{"compound": "Na₂ZnGeO₄", "space_group": "#82", "method": "HSE06", "computed direct gap Eg^dir [eV]": 4.50, "computed band gap in the presence of spin-orbit coupling [eV]": 4.50, "D_calc [g cm⁻³]": 3.89, "decomposition energy ΔEd (compound minus competing phases) [meV/atom]": 12}
{"compound": "CdIr₂Se₄", "space_group": "#227", "method": "HSE06", "computed direct gap Eg^dir [eV]": 1.76, "computed band gap in the presence of spin-orbit coupling [eV]": 1.64}
{"compound": "rutile TiO₂", "space_group": "#136", "method": "HSE06", "computed direct gap Eg^dir [eV]": 3.38, "measured": "smallest direct gap = 3.2 eV (rutile)"}
{"compound": "Rb4Si5O12", "space_group": "P-4", "method": "HSE06", "computed direct gap Eg^dir [eV]": 6.04}
{"compound": "KMgBi", "space_group": "P4/nmm", "method": "r²SCAN", "computed direct gap Eg^dir [eV]": 0.96, "measured": "band gap = 0.02 eV (single crystal, 5.2 K, scanning tunnelling spectroscopy)"}
{"compound": "YCd(OH)₃Cl₂", "space_group": "#11", "method": "HSE06+D3", "computed direct gap Eg^dir [eV]": 2.70, "computed band gap in the presence of spin-orbit coupling [eV]": 2.68, "D_calc [g cm⁻³]": 3.82, "decomposition energy ΔEd (compound minus competing phases) [meV/atom]": 65}
{"compound": "Zn₂(OH)₃Cl", "space_group": "#62", "method": "HSE06", "computed direct gap Eg^dir [eV]": 4.81}
{"compound": "Cs₃SbO₃", "space_group": "#198", "method": "HSE06", "computed direct gap Eg^dir [eV]": 4.29}
{"compound": "RbSm₂CuS₄", "space_group": "#63", "method": "HSE06", "remark": "4f levels left out", "computed direct gap Eg^dir [eV]": 1.97, "computed band gap in the presence of spin-orbit coupling [eV]": 1.85}
{"compound": "KZnGaP2", "space_group": "I-4m2", "method": "HSE06", "computed direct gap Eg^dir [eV]": 0.84, "computed band gap in the presence of spin-orbit coupling [eV]": 0.82}
{"compound": "Na₂HgSe₂", "space_group": "#12", "method": "HSE06", "computed direct gap Eg^dir [eV]": 2.65, "computed band gap in the presence of spin-orbit coupling [eV]": 2.53}
{"compound": "Ca2TiSiO6", "space_group": "P21/c", "method": "HSE06", "computed direct gap Eg^dir [eV]": 4.44}
{"compound": "double perovskite LiLa₂TaO₆", "method": "HSE06", "computed direct gap Eg^dir [eV]": 5.67, "D_calc [g cm⁻³]": 7.19, "decomposition energy ΔEd (compound minus competing phases) [meV/atom]": 9}
{"compound": "Sr₂WMoO₈", "space_group": "#82", "method": "r²SCAN", "computed direct gap Eg^dir [eV]": 4.36}
{"compound": "BiHgO₂Cl", "space_group": "#11", "method": "HSE06", "computed direct gap Eg^dir [eV]": 3.27}
{"compound": "TlPO₄", "space_group": "#63", "method": "HSE06", "computed direct gap Eg^dir [eV]": 2.97, "computed band gap in the presence of spin-orbit coupling [eV]": 2.56}
{"compound": "CaSO₄", "space_group": "#63", "method": "HSE06", "computed direct gap Eg^dir [eV]": 7.56}
{"compound": "ZnGeI₄", "space_group": "#63", "method": "HSE06", "computed direct gap Eg^dir [eV]": 2.55, "computed band gap in the presence of spin-orbit coupling [eV]": 2.35}
{"compound": "Cs3SeS4", "space_group": "C2/m", "method": "r2SCAN+rVV10", "computed direct gap Eg^dir [eV]": 0.48}
{"compound": "Ba₃GeO₅", "space_group": "#140", "method": "HSE06", "computed direct gap Eg^dir [eV]": 4.58, "D_calc [g cm⁻³]": 6.02, "decomposition energy ΔEd (compound minus competing phases) [meV/atom]": 6, "measured": "Ba3GeO5 (tetragonal): density = 5.79 g/cm³"}
{"compound": "K₃NaZn₁₂O₁₄", "space_group": "#6", "method": "HSE06", "computed direct gap Eg^dir [eV]": 2.39}
{"compound": "InNbN₂", "space_group": "#194", "method": "HSE06", "computed direct gap Eg^dir [eV]": 1.57, "computed band gap in the presence of spin-orbit coupling [eV]": 0.55}
{"compound": "Fe₂W₃O₁₂", "space_group": "#148", "method": "r2SCAN+U", "computed direct gap Eg^dir [eV]": 3.07}
{"compound": "SrLaMgSbO6", "space_group": "P21", "method": "HSE06", "computed direct gap Eg^dir [eV]": 5.63, "D_calc [g cm⁻³]": 6.16, "decomposition energy ΔEd (compound minus competing phases) [meV/atom]": -36}